DFT results

We ran PET-OMat-S+D3(BJ) (machine-learned potential) on ScInAl2N4 (P4/mmm) (remark: without LO-TO splitting) and found that its highest zone-center phonon frequency is 751 cm⁻¹.
We ran PBEsol on Cu$_{2}$CdTiS$_{4}$ (I-42m, tetragonal) ((110)-plane biaxial strain: -1.5%) and found that its strain normal to the (110) plane is 1.695 %.
When Al$_{3}$B$_{5}$N$_{8}$ (Pm, monoclinic) is calculated with r2SCAN, the calculated smallest direct gap is 3.175 eV.
When WMn$_{3}$Zn$_{4}$ (P4/mmm, tetragonal) is calculated with PET-OMat-S (machine-learned potential), the volume is 14 Å³ per atom.
We ran GFN1-xTB (tight binding) on zinc-blende InAs (F-43m, cubic) (-4.5% biaxial (001) strain at constant perpendicular cell length) (remark: without LO-TO splitting) and found that its highest zone-center phonon frequency is 276 cm⁻¹. Experiment gives unstrained InAs (F-43m) a highest zone-centre phonon of 216.3 cm⁻¹ (Raman line scan).
When α-VSO5 (P4/n) (spins ferromagnetic) is calculated with r²SCAN+rVV10, the largest spin moment on one atom is 1.048 μB.
We ran PBE on willemite-II Si$_{3}$N$_{4}$ (I-43d, cubic) (remark: without LO-TO splitting) and found that its highest zone-center phonon frequency is 906 cm⁻¹. When Si3N4 (P63/m) is measured, the highest zone-centre phonon is 1047 cm⁻¹ (Raman).
When SnHfO4 (Pnc2) is calculated with PBEsol, the lowest optical phonon at the zone centre (negative if imaginary) is 113.7 cm⁻¹, the mean electronic relative permittivity is 4.632 and the long-wavelength refractive index (mean over directions) is 2.152.
When In$_{4}$Sb$_{3}$N (P-43m, cubic) is calculated with r2SCAN, the density is 5.954 g/cm³, the mean distance to the nearest neighbour is 2.477 Å, the lattice constant a is 6.161 Å and the mean distance from the In site to its first shell of neighbours is 2.267 Å.
We ran HSE06@PBE on hexagonal ZnS (+1.5% biaxial (10-10) strain at constant perpendicular cell length) and found that its calculated smallest direct gap is 3.250 eV. In the lab, unstrained ZnS (2H, P63mc) shows a band gap of 3.91 eV (2 K, gap at Gamma).
When OsRuAl$_{4}$ (C2/m, monoclinic) is calculated with PBEsol, the lattice constant a is 8.925 Å, the lattice constant b is 3.141 Å, the lattice constant c is 6.277 Å, the density is 8.047 g/cm³, the mean distance to the nearest neighbour is 2.588 Å and the β of the conventional cell is 110.6 °.
When Hg2Cd2O3S (P4/mmm) is calculated with PBE, the formation energy is -0.7 eV per atom.